Computed values

Calculations on rhombohedral WTiC2 (R-3m) with LDA yield a cell length a of 3.029 Å, a c lattice constant of 14.92 Å, a mass density of 10.75 g/cm³ and an avg. NN distance rNN of 2.142 Å. With PBEsol0, we obtain for ScGe2SbTe5 (P3m1) (+0.5% biaxial strain in the (0001) plane) a calculated minimum direct energy gap of 1.269 eV. With MACE-MPA-0 (machine-learned potential), we obtain for tetragonal K3Cd2Cl7 (I4/mmm) (-0.75% (100) biaxial strain) an energy relative to the unstrained structure of 0.471 meV atom⁻¹ and a mean biaxial stress (tension positive) of -0.337 GPa. With PBEsol, we obtain for tetragonal CdMgSeTe (P4/mmm) an atomic volume of 24.0 Å³/atom. Calculations on L11 NiCu (R-3m) (-1.6% uniaxial strain along [1-100]) with PET-MAD-S 1.6 (machine-learned potential) yield an atomic volume of 10.7 Å³/atom. Calculations on a sheet of InSe with WC yield a calculated band-gap energy of 1.34 eV. Calculations on rhombohedral CdZnSe2 (R3m) (+2% (0001) biaxial strain) with HSE06@PBE yield a calculated band-gap energy of 1.67 eV. As measured, unstrained CdZnSe2 (alloy, F-43m) has a band gap of 2.1 eV (experimental value quoted from Adachi's 2009 compilation). Calculations on B2 CoAl (Pm-3m) (+1% biaxial strain in the (110) plane, other dimensions held) with PET-MAD-S 1.6 (machine-learned potential) (remark: without LO-TO splitting) yield a highest phonon wavenumber at q = 0 (without LO–TO splitting) of 349 1/cm. With vdW-DF, we obtain for rhombohedral KLuS2 (R-3m) a formation energy per atom of -2.21 eV per atom. Calculations on ScInO3 (R-3) (-0.5% biaxial strain in the (0001) plane) with MACE-MPA-0 (machine-learned potential) yield an atomic volume of 13.4 Å³/atom. Calculations on Ba2HfPbO6 (P4/mmm) (+1.5% biaxial strain in the (001) plane) with PET-OMAD-S (machine-learned potential) yield an atomic volume of 15.4 Å³/atom. With SevenNet-l3i5 (machine-learned potential), we obtain for monoclinic FeMnB8 (P2/m) a bulk modulus K of 246 GPa. With EAM (force field), we obtain for NiMo3 (P2/m) an atomic volume of 15.0 Å³/atom. Calculations on a sheet of WMoTe4 with SevenNet-0 (machine-learned potential) yield a formation energy per atom of -0.28 eV per atom. Calculations on TiNb4C2N3 (R3m) with PET-MAD-S 1.6 (machine-learned potential) yield an elastic stiffness coefficient c44 of 150.8 GPa. Calculations on orthorhombic BaCaTi2O6 (Amm2) (-1% (001) biaxial strain) with PET-OMAD-S (machine-learned potential) yield an atomic volume of 11.9 Å³/atom.